Computed values

crystal; symmetry; system; functional; result; observed
YAlSe3; R3m, No. 160; -; r²SCAN+rVV10; net magnetic moment 0.0 μB per atom; -
MgIr2; Cmcm; start: r²SCAN; G0W0 from r²SCAN; "lifetime of electrons at 2 eV by G0W0 4.3 fs; inelastic mean free path of electrons at 2 eV by G0W0 2.7 nm; lifetime of holes at 2 eV by G0W0 2.9 fs; inelastic mean free path of holes at 2 eV by G0W0 1.0 nm; inelastic mean free path of electrons at 5 eV by G0W0 1.7 nm"; -
CsCuMgS2; I-4m2, No. 119; -; DFT-r2SCAN; net magnetic moment 0.0 μB per atom; -
SrLa2Ga6 (11-21) surface; P6/mmm, No. 191; -; DFT-r2SCAN; surface energy 0.9 J/m²; -
LaCu3Cr4O12; Im-3; -; r²SCAN+U; Young's modulus 312 GPa; -
NiRh2Te2; Ibam, No. 72; -; r²SCAN, intrinsic part, bands filled at 300 K; "spin Hall conductivity in r2SCAN with the spin along its own flow 187 ħ/e S/cm; spin Hall conductivity in r2SCAN 87 ħ/e S/cm"; -
Ba3Ta2O8; R-3m, No. 166; -; r²SCAN with the gap of HSE06, with independent particles; "highest principal long-wave refractive index 1.89; energy of the single oscillator that stands for its dispersion 10.4 eV"; -
KTaWO6 (013) surface; Ima2, No. 46; -; DFT-r2SCAN; surface energy 0.8 J/m²; -
ZrSnO4; P2/c; -; HSE06+D3; volume 12 Å³ per atom; -
InTe; I4/mcm; -; DFT-PBEsol; bulk modulus 26 GPa; bulk modulus = 28.7 GPa (high-pressure diffraction)
Zr2Co2Pb; P4/mbm, No. 127; start: r²SCAN; G0W0 from r²SCAN; "lifetime of electrons at 2 eV by G0W0 7.3 fs; inelastic mean free path of electrons at 2 eV by G0W0 1.46 nm; lifetime of holes at 2 eV by G0W0 6.9 fs; inelastic mean free path of holes at 2 eV by G0W0 0.8 nm; inelastic mean free path of electrons at 5 eV by G0W0 0.7 nm"; -
Y2CTe; R-3m; temperature: 300, mass of: C, mass: 3.0; Boltzmann equation in r²SCAN, with C's mass set to 3; "mean width of the phonons, as a share of their frequency, at 300 K by the Boltzmann equation in r2SCAN, with one element's mass changed 1.53 %; share of the lattice thermal conductivity that is tunnelling between modes at 300 K by the Boltzmann equation in r2SCAN, with one element's mass changed 1.44 %; share of the heat-carrying phonons' scattering that is by four-phonon collisions at 300 K by the Boltzmann equation in r2SCAN, with one element's mass changed 9.4 %; free path beyond which half of the heat is carried at 300 K by the Boltzmann equation in r2SCAN, with one element's mass changed 18.3 nm"; -